As measured, NiPS3 (C2/m) has an ordered moment of 1.05 μB (for Ni, by neutron diffraction). Calculations on monoclinic NiPS₃ (space group C2/m) with r²SCAN+rVV10 yield a maximum local magnetic moment of 1.39 μB, a saturation magnetisation μ_0M_s of 0.00 T and a magnetic energy difference ΔE = E_other − EFM (lowest-energy other order) of -55 meV per magnetic atom.